Calculated properties

Q: What does optPBE-vdW give for Ti$_{4}$RuCu [No. 123]?
A: The average volume per atom is 15.6 Å^3/atom.

Task: estimate the DFT (r2SCAN) result for ordered Ba$_{0.25}$Ca$_{0.75}$S [No. 65].
Answer: average volume per atom 25.6 Å^3/atom

Q: What does DFT (PBEsol) give for Fe2Co [P-3m1] (-1.5% biaxial strain in the (0001) plane)?
A: The average volume per atom is 10.8 Å^3/atom.

As measured, HgS (F-43m) has a volume of 25.05 Å³/atom (diffraction).
Q: What does N12 give for HgS [No. 59]?
A: The average volume per atom is 28.4 Å^3/atom.

Task: estimate the PET-OMat-S (machine-learned potential) result for ZrVSn [I4/mmm].
Answer: average volume per atom 19.8 Å^3/atom

Q: What does DFT (r2SCAN) give for SnPbSeTe [No. 25]?
A: The average volume per atom is 32.4 Å^3/atom.

Q: What does PET-MAD-S 1.6 (machine-learned potential) give for Fr$_{2}$NbSeICl$_{4}$ [No. 107]?
A: The average volume per atom is 34.1 Å^3/atom.

Task: estimate the DFT (r2SCAN) result for YScTi [No. 107].
Answer: average volume per atom 24.6 Å^3/atom